Task: estimate the DFT (r2SCAN) result for hexagonal Zr<sub>6</sub>AlSi (P-6m2).
Answer: reflectivity R(λ = 589 nm) 56.66 %, real refractive index (589 nm) 3.518, k at 589 nm 3.472, real refractive index (193 nm) 1.592 and k at 193 nm 2.440

Q: What does r2SCAN+rVV10 give for monoclinic CuMn<sub>2</sub>Se<sub>4</sub> (C2/m)?
A: The density of electronic states g(E) within roughly 0.2 eV on either side of the Fermi level is 0.377 states/eV per atom, the spin polarization P close to the Fermi level is 92.25 % and the largest on-site spin moment is 3.885 μ_B.

Task: estimate the CHGNet 0.3.0 (machine-learned potential) result for hexagonal Ba<sub>3</sub>RhC<sub>3</sub>N<sub>3</sub> (P6<sub>3</sub>/m).
Answer: V/N 21.3 A^3/atom

Task: estimate the MACE-MPA-0 (machine-learned potential) result for C15 CaPd<sub>2</sub> (Fd-3m).
Answer: V/N 19.4 A^3/atom

In experiments on C2H4N2O2 (P21/c), the volume is 9.30 Å³/atom (diffraction).
Task: estimate the HSE06+D3 result for monoclinic C<sub>2</sub>H<sub>4</sub>N<sub>2</sub>O<sub>2</sub> (P2<sub>1</sub>/c).
Answer: V/N 8.8 A^3/atom

Task: estimate the DFT (r2SCAN) result for Al2TiO5 (Pnnm).
Answer: distance from Ti to its farthest first-shell neighbor 1.825 Å

Q: What does hybrid DFT (HSE06) give for monoclinic Co<sub>6</sub>PtNi (C2/m) (+2.4% uniaxial strain along [100])?
A: The magnetic moment is 1.65 μB per atom.

Task: estimate the rev-vdW-DF2 result for tetragonal SbOBr (P4/nmm) (+1.5% biaxial strain in the (001) plane).
Answer: harmonic mean of the directional hole effective masses 0.789 mₑ, strain energy 4.142 meV/atom and mean biaxial stress (tension positive) 2.220 GPa